When ordered PuAs₀.₇₅P₀.₂₅ in Pm3̄m (biaxially strained by +1.5% in the (001) plane, cell otherwise fixed) is calculated with optB86b-vdW+SOC, the theoretical energy band gap is 0.0 eV.
When CaPb2Hf3O9 in Cmmm is calculated with HSE, the theoretical smallest direct gap is 4.295 eV.
We ran HSE on LaTeSe₂O in P4/nmm (biaxially strained by +2.25% in the (001) plane, cell otherwise fixed) and found that its density of states N(E) averaged over approximately EF ± 0.2 eV is 0.138 states/eV per atom.
When Fe3Co4Si in P4/mmm is calculated with MS-PBEl, the density of states N(E) averaged over approximately EF ± 0.4 eV is 0.490 states/eV per atom, the degree of spin polarisation around EF is -35.67 % and the maximum atom-resolved spin moment is 3.005 Bohr magnetons.
When Ru2FeAl in Fm-3m is calculated with LDA (remark: not the ground state; without LO-TO splitting), the highest optical phonon frequency at Γ is 353 cm⁻¹.
We ran HSE on PtMn in P4/mmm (remark: doubtful: the run may have ended in a false, metastable or unconverged electronic or spin state) and found that its density of states N(E) averaged over approximately EF ± 0.4 eV is 0.256 states/eV per atom.
We ran LAK on fluorite-type PtAl2 in Fm-3m (+2% uniaxial strain along [111], other dimensions held) and found that its density of states N(E) averaged over approximately EF ± 0.2 eV is 0.382 states/eV per atom, its mean Fermi velocity ⟨vF⟩ is 10.29 10⁵ m/s, its strain energy per atom is 4.619 meV/atom and its uniaxial tensile stress (negative in compression) is 4.122 GPa.
When ordered Ba₀.₇₅Ca₀.₂₅S in P4/mmm is calculated with r²SCAN (remark: doubtful), the hole effective mass (harmonic mean over directions) is 0.631 m₀.
We ran PET-MAD-S 1.6 (machine-learned potential) on LaGe in Cmcm and found that its mean atomic volume is 27 Å3/atom. As measured, LaGe (Cmcm) has a volume of 26.46 Å³/atom (diffraction).
We ran SevenNet-l3i5 (machine-learned potential) on InLa₄SbSe₂ in P2/m and found that its lowest optical phonon frequency at Γ (imaginary shown as negative) is 50.59 cm⁻¹.
When Rh₂YP₂ in P4/nmm is calculated with SevenNet-l3i5 (machine-learned potential), the G_Hill is 34.26 GPa, the aggregate Young's modulus Y (VRH) is 95.89 GPa, the elastic tensor component C11 is 203.4 GPa, the elastic tensor component C12 is 133.8 GPa, the elastic tensor component C13 is 132.2 GPa and the elastic tensor component C33 is 227.6 GPa.
When Y2PdCu3Ga4 in P-4m2 is calculated with r²SCAN, the a-axis lattice constant is 4.060 Å, the c-axis lattice parameter is 10.38 Å, the density is 7.316 g/cc and the avg. NN distance rNN is 2.557 Å.
We ran BEEF-vdW on MnFe2Pt2Ni5 in P4/mmm and found that its density of states N(E) averaged over approximately EF ± 0.2 eV is 1.151 states/eV per atom, its degree of spin polarisation around EF is -35.14 % and its maximum atom-resolved spin moment is 3.347 Bohr magnetons.
When gray As (+4.5% [112̄0] uniaxial strain) is calculated with BLYP (remark: doubtful: the k-mesh, or the interpolation on it, may be too coarse), the density of states N(E) averaged over approximately EF ± 0.2 eV is 0.092 states/eV per atom.
When GaNaCl₃Br in Cm (-2.4% [010] uniaxial strain) is calculated with HSE, the theoretical smallest direct gap is 5.343 eV.
When C4H12I4N2 in P-1 (at 8 GPa) is calculated with AK13, the average high-frequency dielectric constant is 4.882 and the static refractive index n(0) averaged over directions is 2.209.
When CdCu₂SiSe₂Te₂ in Fmm2 (biaxially strained by -2.25% in the (100) plane, cell otherwise fixed) is calculated with HSE, the theoretical smallest direct gap is 1.272 eV, the strain energy per atom is 11.48 meV/atom and the mean in-plane normal stress in the tension-positive convention is -3.192 GPa.
When ZnAg2SiTe3S in P1 is calculated with HSE, the mean atomic volume is 28 Å3/atom.
We ran GLLB-SC on InS in Pnnm (-3% [100] uniaxial strain) and found that its electron effective mass is 0.42 m₀. In experiments on unstrained InS (orthorhombic, Pnnm), the electron mass is 0.4 m_e.
When Pt4NiCd in P4/mmm is calculated with MGGAC (remark: doubtful), the magnetization M is 0.3 Bohr magnetons per atom.
We ran GGA-PBEsol on Pt4Pd5 in I4/mmm (at 6 GPa) and found that its mean atomic volume is 15 Å3/atom.
When AlGaO₃ in P2/m is calculated with SCAN0, the theoretical smallest direct gap is 5.198 eV. Measurements on AlGaO3 (alloy, R-3c) find a band gap of 6.45 eV (film, XPS energy-loss onset).
When Al₂CuLiSe₂S₂ in C2 is calculated with HSE, the electron effective mass is 0.30 m₀.
When TiAl3-type InPd₃ in I4/mmm (+3% strain along the [100] axis, no transverse cell relaxation) is calculated with LDA, the density of states N(E) averaged over approximately EF ± 0.2 eV is 0.441 states/eV per atom and the mean Fermi velocity ⟨vF⟩ is 5.923 10⁵ m/s.
When C₂N₂S₃ in Pnma is calculated with r²SCAN+D3(BJ) (remark: doubtful: it relaxed to a cell whose proportions differ from the given one's by over 8%), the electron effective mass is 0.81 m₀.
When NbZrHf₂S₈ in P3m1 (at a pressure of 8 GPa) is calculated with HSE06+D3(BJ), the theoretical energy band gap is 0.0 eV.
When NbHf₄C₅ in I4/m is calculated with r²SCAN+SOC, the density of states N(E) averaged over approximately EF ± 0.2 eV is 0.184 states/eV per atom.
When CrTlIO₆ in C2 (UUD spin structure) is calculated with Hartree-Fock, the maximum atom-resolved spin moment is 2.179 Bohr magnetons.
When La₂Si₂O₇ in Fd3̄m is calculated with GGA-PBEsol, the Poisson's ratio (Voigt–Reuss–Hill average) is 0.295, the polycrystalline longitudinal elastic wave velocity vl is 7.517 km s⁻¹, the transverse elastic wave velocity in the polycrystal is 4.050 km s⁻¹ and the Debye temperature ΘD from the average sound velocity is 600.5 K.
When Sr₃As₂O₄Te₂ in R3̄m is calculated with rVV10, the theoretical energy band gap is 1.6 eV.
When Pd₃Co in R3̄m (at a pressure of 5 GPa) is calculated with r²SCAN, the density of states N(E) averaged over approximately EF ± 0.2 eV is 0.850 states/eV per atom, the mean Fermi velocity ⟨vF⟩ is 4.212 10⁵ m/s, the degree of spin polarisation around EF is -58.99 %, the maximum atom-resolved spin moment is 2.224 Bohr magnetons and the mL (most magnetic element) is 0.114 Bohr magnetons. Experiment gives Pd3Co (phase not stated) at ambient pressure an ordered moment of 2 μB (for Co, neutron diffraction).
When tetragonal CHN in I4mm (at 3 GPa) is calculated with PBEsol+D3, the theoretical smallest direct gap is 6.306 eV.